Simulation summary

[r2SCAN] Cs2PtF4Cl2 in I4/mmm, -2% uniaxial strain along [001]: strain energy = 0.602 meV atom⁻¹, σ_uniaxial (tensile > 0) = -0.437 GPa
[SevenNet-0 (machine-learned potential)] monoclinic TiCrN2 in #12: volume per atom = 8.9 Å3/atom
[B3LYP] Ca2CdSeO6 in R-3: calculated band gap Eg = 3.47 eV
[HISS] InGa3N3As in Cm, +2% biaxial strain in the (010) plane: electronic density of states near the Fermi level (within about 0.2 eV) = 0.022 states/eV per atom, strain energy = 11.26 meV atom⁻¹, mean in-plane normal stress in the tension-positive convention = 6.107 GPa
[PBEsol] LiNbO3-type ZnTiO3 in R3c, -1.5% biaxial strain in the (0001) plane: volume per atom = 10.0 Å3/atom
[HSE06+D3(BJ)] 4H-gallium selenide, under uniaxial strain of +2% in the [11-20] direction, other dimensions fixed: calculated lowest direct bandgap = 1.645 eV [experiment: GaSe (P63mc): band gap = 3.5 eV (film, 1 layer, 77 K, scanning tunnelling spectroscopy)]
[PET-OMat-S (machine-learned potential)] tetragonal Pb3ZnS4 in #123, using the Pb3SnS4 cell parameters (remark: without LO-TO splitting): highest phonon wavenumber at q = 0 (without LO–TO splitting) = 299 cm^-1
[r2SCAN] orthorhombic ordered AlAs0.25P0.75 in #38: direction-averaged hole mass mh (harmonic mean) = 0.352 m_0
[MACE-MPA-0 (machine-learned potential)] cubic BaLaPt4 in #216 (remark: without LO-TO splitting): highest phonon wavenumber at q = 0 (without LO–TO splitting) = 176 cm^-1
[r2SCAN] hexagonal NiGaO3 in #194, +1% biaxial strain in (11-20), no Poisson relaxation: electronic density of states near the Fermi level (within about 0.2 eV) = 0.252 states/eV per atom, near-EF spin polarization = 100 %, maximum spin magnetic moment on a single atom = 1.046 μ_B, strain energy = 2.324 meV atom⁻¹, mean in-plane normal stress in the tension-positive convention = 3.600 GPa
[OFR2] CuS in P63mc, +2.4% biaxial strain in the (0001) plane, other dimensions held: electronic density of states near the Fermi level (within about 0.4 eV) = 0.855 states/eV per atom
[LDA] rhombohedral divanadium carbide in #166: volume per atom = 10.5 Å3/atom [experiment: V2C (Pbcn): volume = 10.99 Å³/atom (diffraction)]
[LDA] monoclinic MgV2Br6 in #12 (remark: not the ground state): net magnetic moment μ = 0.67 μB/atom
[PET-OMat-S (machine-learned potential)] trigonal RbNaCu2Se2 in #164: lowest optical-branch frequency at the BZ center (negative for an imaginary mode) = 44.71 cm^-1
[PBEsol] tetragonal RbKLi2Te2 in #99: K0 = 20 GPa
[LDA] hexagonal TiGaB in #187: volume per atom = 11.7 Å3/atom
[r2SCAN+rVV10] monoclinic Y2Sc2Se3S in #6: volume per atom = 21.3 Å3/atom
[LDA] ZrPt2Se6 in P-3m1 (remark: doubtful: it includes the strain energy of another functional's geometry): E_f = -0.71 eV per atom
[r2SCAN] orthorhombic GeN in #58: ρ_calc = 4.929 g cm⁻³, mean NN distance = 1.842 Å, unit-cell edge length a = 4.947 Å, b-axis length = 7.706 Å, c-axis length = 3.063 Å, mean interatomic distance between germanium and its 3 nearest neighbouring atoms = 1.849 Å
[PET-MAD-S 1.6 (machine-learned potential)] monoclinic ScTeSe in #8: lowest optical-branch frequency at the BZ center (negative for an imaginary mode) = 66.03 cm^-1
[PET-OMAD-S (machine-learned potential)] hexagonal Ta2BP in #194 (remark: without LO-TO splitting): highest phonon wavenumber at q = 0 (without LO–TO splitting) = 667 cm^-1
[r2SCAN] cubic Zr3ZnN in #221, using the Ti3ZnN cell parameters: mean NN distance = 2.212 Å, mean distance between the zirconium site and the 2 closest atoms = 2.043 Å
[r2SCAN] α-Al4SiC4, ε_[1-100] = +2%, uniaxial (remark: without LO-TO splitting): highest phonon wavenumber at q = 0 (without LO–TO splitting) = 916 cm^-1
[PBEsol] trigonal Si5Sn in #156: K0 = 79 GPa